DFT results

compound, space group, case, theory, remark, result, observed
intermetallic AlScIrPt, No. 216, same cell size and shape as MgScIrPt, hybrid DFT (HSE06), -, density of states within about 0.2 eV of the Fermi energy 0.489 states/eV per atom; mean Fermi speed 6.132 10⁵ m/s, -
Ca5B3O9F, Cm, -1.5% uniaxial strain along [010], MACE-MPA-0 (machine-learned potential), -, volume 12.9 Å3/atom, unstrained Ca5B3O9F (Cm): volume = 12.59 Å³/atom (diffraction)
LiYPdSi (lithium yttrium palladium silicide), No. 216, -, DFT-PBEsol, doubtful, εs 25.5, -
intermetallic ScFe2In, No. 225, -, hybrid DFT (HSE06), doubtful: it includes the strain energy of another functional's geometry, ΔHf 0.19 eV atom⁻¹, -